Al5P2As2Sb (No. 160)
functional: DFT (PBEsol)
remark: doubtful
lattice thermal conductivity along the c axis at 300 K: 13.10 W/(m K)

AlGa2InO6 (No. 148), at p = 10 GPa
functional: DFT (PBEsol)
remark: doubtful
lattice thermal conductivity along the c axis at 300 K: 7.853 W/(m K)

Al7P2As3Sb2 (No. 160)
functional: r2SCAN meta-GGA
remark: doubtful
lattice thermal conductivity along the c axis at 300 K: 16.68 W/(m K)

Ga3AlP3Sb (No. 156)
functional: DFT (PBEsol)
remark: doubtful
lattice thermal conductivity along the c axis at 300 K: 9.573 W/(m K)

Ga6P4AsSb (No. 156)
functional: DFT (PBEsol)
remark: doubtful
lattice thermal conductivity along the c axis at 300 K: 8.729 W/(m K)

hexagonal lithium peroxide (No. 194), +1.6% equibiaxial strain in (0001)
functional: r2SCAN meta-GGA
remark: doubtful
lattice thermal conductivity along the c axis at 300 K: 4.494 W/(m K)

Zn5SSe3Te (No. 160)
functional: DFT (PBEsol)
remark: doubtful
lattice thermal conductivity along the c axis at 300 K: 7.951 W/(m K)

Ga5AgTe8 (No. 111)
functional: r2SCAN meta-GGA
remark: doubtful
lattice thermal conductivity along the c axis at 300 K: 1.473 W/(m K)
mean lattice thermal conductivity at 300 K with a single isotope of each element: 2.871 W/(m K)
measured: Ga5AgTe8 (I41/a): thermal conductivity 0.54 W/(m K) (polycrystal, 295 K, laser flash)

Zn3Hg2SSe4 (No. 160)
functional: DFT (PBEsol)
remark: doubtful
lattice thermal conductivity along the c axis at 300 K: 0.905 W/(m K)

3R-tungsten diselenide
functional: r2SCAN+rVV10
remark: doubtful
lattice thermal conductivity along the c axis at 300 K: 2.112 W/(m K)
measured: WSe2 (P63/mmc): thermal conductivity 2.45 W/(m K) (along c, 295 K, time-domain thermoreflectance)

magnesium iodide (No. 186)
functional: r2SCAN+D3(BJ)
remark: doubtful: two programs disagree under rev-vdW-DF2
lattice thermal conductivity along the c axis at 300 K: 0.470 W/(m K)

ZrBaN2 (No. 129)
functional: DFT (PBEsol)
remark: doubtful
lattice thermal conductivity along the c axis at 300 K: 3.277 W/(m K)

InGaAl4As6 (P3m1)
functional: DFT (PBEsol)
remark: doubtful
lattice thermal conductivity along the c axis at 300 K: 10.22 W/(m K)

AlGa2InSb4 (No. 156)
functional: r2SCAN meta-GGA
remark: doubtful
lattice thermal conductivity along the c axis at 300 K: 11.80 W/(m K)